DFT results

Crystal; Space group; System; Theory; Remark; Volume [Å³/atom]; measured
Al4P3Sb; I-42m; -; N12; -; 21.6; -
CuPdScSn; F-43m, no. 216; -; PBEsol; -; 16.5; -
AlGaIn2P3Sb; Cm, no. 8; -; HISS; -; 24.6; -
AlNi6Si; P4/mmm, no. 123; -; LDA; -; 10.4; -
SnTe (tin telluride); Pnma, no. 62; pressurized to 3 GPa; rVV10; -; 31.0; SnTe (Fm-3m) at ambient pressure: volume = 31.45 Å³/atom (diffraction)
HfZr4S3Se7; P3m1; -; r2SCAN+D3(BJ); -; 24.6; -
Sr4Cl3FAt4; I-42m; -; PET-MAD-S 1.6+D3(BJ) (machine-learned potential); -; 32.0; -
BaCa2Sr3F6; C2/m; -; r²SCAN; -; 24.3; -
Se3SiZn; R-3, no. 148; -; r²SCAN; -; 22.3; -
Al2InZn4; C2/m, no. 12; -; PET-OMAD-S (machine-learned potential); doubtful; 16.7; -
AsISrZn; R-3m, no. 166; -; PET-OMat-S+D3(BJ) (machine-learned potential); -; 29.2; -
GaInNSb; P4/nmm, no. 129; -; HISS; -; 20.0; -
CN2NbTa2; Pm, no. 6; -; r²SCAN; -; 11.7; -
AsNbTi; P4/nmm, no. 129; -; PET-OMAD-S (machine-learned potential); -; 16.4; -
C2SSeZr4; P-6m2, no. 187; -; r2SCAN+SOC; -; 16.0; -
Ta2C; Pnnm; -; HSE06; -; 13.7; Ta2C (P-3m1): volume = 13.77 Å³/atom (293 K, diffraction)
TaW2Mo; Immm; -; PBEsol; -; 16.0; -
Ca2Sn3O8; C2/m; +2% uniaxial strain along [010]; optB88-vdW; -; 14.5; -
GaSb3SeTe5; Pm, no. 6; -; rVV10; -; 32.1; -
B2NP; Pmn2_1, no. 31; -; PET-OMAD-S (machine-learned potential); -; 8.5; -
InP2Ti4Zn; P-6m2, no. 187; -; MACE-MPA-0 (machine-learned potential); -; 17.3; -
SScTe3Tl2Y; Pm, no. 6; -; PBEsol; -; 29.7; -
TiTe2 (titanium ditelluride); Cm, no. 8; -; HSE06+D3(BJ); -; 25.2; TiTe2 (P-3m1): volume = 26.76 Å³/atom (diffraction)
KRbSe4SrZn2; Cm, no. 8; -; r²SCAN; -; 29.2; -
BaPt3; R-3m; -3% uniaxial strain along [11-20]; r²SCAN; -; 24.2; -
CaPd3Si6Sr2; C2/m, no. 12; -; HISS; -; 20.2; -
CaTi2Pt2; I4/mmm; -; HSE06; -; 20.0; -
CoGaPtTi; I-4m2, no. 119; -; LDA; -; 13.0; -
AgMgZn2; I4/mmm, no. 139; -; r²SCAN; -; 16.0; -
WNi2; Cmcm; -; mBEEF; -; 11.9; -
AlGaS4Sr; P4/nbm, no. 125; -; Hartree-Fock; -; 26.3; -
CuMg4Ni; I422, no. 97; -; PBEsol; -; 17.1; -